Computed values

(110)-oriented tetragonal Al₂AsBi surface (#122), 8.5 Å thick layer by MS0 (remark: doubtful: it includes the strain energy of another functional's geometry) → surface energy 0.65 J/m²
PtNb2Te6 (C2/m) by BEEF-vdW → density of states within about 0.2 eV of the Fermi level 0.279 states/eV per atom
(10-10)-oriented rhombohedral Pd₂NiAu surface (#166), 4.0 Å thick layer by EAM (force field) → surface energy 1.55 J/m²
Ca4FeMn2C5 (C2/m) by hybrid DFT (HSE06) → density of states within about 0.4 eV of the Fermi level 0.306 states/eV per atom, spin polarisation near the Fermi level -50.90 %, largest spin moment on one atom 3.598 μB
(101)-oriented scheelite-type lutetium orthovanadate surface (#88), 4.5 Å thick layer by DFT (r2SCAN) → electron affinity 3.54 eV
cubic BaSrMg₄ (#216) by SCAN+rVV10 → density of states within about 0.4 eV of the Fermi level 0.793 states/eV per atom
HfSiO4 (I41/amd), Na substituting for Hf, 1 in 6 by DFT (r2SCAN) → lattice constant a 6.573 Å, lattice constant c 6.069 Å, mean distance from the doped site to its 8 nearest neighbours 2.350 Å, change in volume per atom 2.268 %
Nb4CoAs (P4/mcc), (101) surface, 7.8 Å film by hybrid DFT (HSE06) → work function 4.09 eV
orthorhombic Zr₂TiSnO₈ (#51) by DFT (r2SCAN) → formation energy -3.11 eV per atom
tetragonal La₂PdCu₃As₄ (#115), barium dopant on a lanthanum site, substituted fraction x = 1/8 by DFT (PBEsol) → substitution energy 0.84 eV
Ca2HfO4 (Pbam), (100) surface, 8.5 Å film by vdW-DF-C09 → calculated band gap 2.31 eV
rhombohedral BaLaTe₂ (#160) by DFT (r2SCAN) → density of states within about 0.4 eV of the Fermi level 0.571 states/eV per atom
tetragonal AgCd₂GaSe₄ (#121) by r2SCAN+rVV10 → volume 26.4 Å³ per atom
MgCN2 (R-3m) by hybrid DFT (HSE06) → lattice constant a 3.275 Å, lattice constant c 14.09 Å, density 2.448 g/cm³, mean distance to the nearest neighbour 1.465 Å, shortest distance between two atoms 1.219 Å [observed: a = 3.273, c = 14.128 Å (powder X-ray diffraction)]
CaZn2Al2 (P4/nmm), (110) surface, 8.3 Å film by DFT (r2SCAN) → work function 3.92 eV
rhombohedral VRuTe₃ (#148) by HISS → net magnetic moment 0.46 μB per atom
(001)-oriented tetragonal Rb₃Mn₂Br₇ surface (#139), 13.6 Å thick layer by HLE16 (remark: not the ground state) → net magnetic moment 0.83 μB per atom
Sn3Ge4Se2Te5 (Cm), neutral Sn-on-Se antisite (next to 3 Ge and 3 Sn), 42-atom cell, from the pure elements by MS0 (remark: doubtful: it includes the strain energy of another functional's geometry) → formation energy 1.29 eV
wurtzite indium arsenide (#186), iridium dopant on an indium site, substituted fraction x = 1/18 by r2SCAN+D3(BJ) → calculated widest gap near the Fermi level 0.234 eV, calculated gap between filled and empty levels 0.050 eV [observed: InAs (wurtzite, P63mc): band gap 0.48 eV (nanostructure, 10 K, polarized photocurrent spectroscopy)]
(010)-oriented monoclinic Li₃Tl₂Br₅ surface (#12), 4.2 Å thick layer by hybrid DFT (HSE06) → mean distance to the nearest neighbour 2.564 Å, distance between the film's outermost nuclei 3.090 Å, shortest distance between two atoms 2.392 Å
monoclinic La₄B₂N₅ (#12) by DFT (PBEsol) → formation energy -1.47 eV per atom
ilmenite CdSnO3 (R-3), Hg substituting for Cd, 1 in 8 by r2SCAN+D3(BJ) → calculated widest gap near the Fermi level 1.595 eV, calculated gap between filled and empty levels 1.595 eV [observed: undoped CdSnO3 (ilmenite, R-3): band gap 3.07 eV]
orthorhombic WAs₂ (tungsten diarsenide) (#36), (010) slab, 5.9 Å thick layer by DFT (r2SCAN) → density of states within about 0.2 eV of the Fermi level 0.683 states/eV per atom
tetragonal HfRuPtSi₂ (#119) by DFT (LDA) (remark: doubtful: it includes the strain energy of another functional's geometry) → formation energy -0.82 eV per atom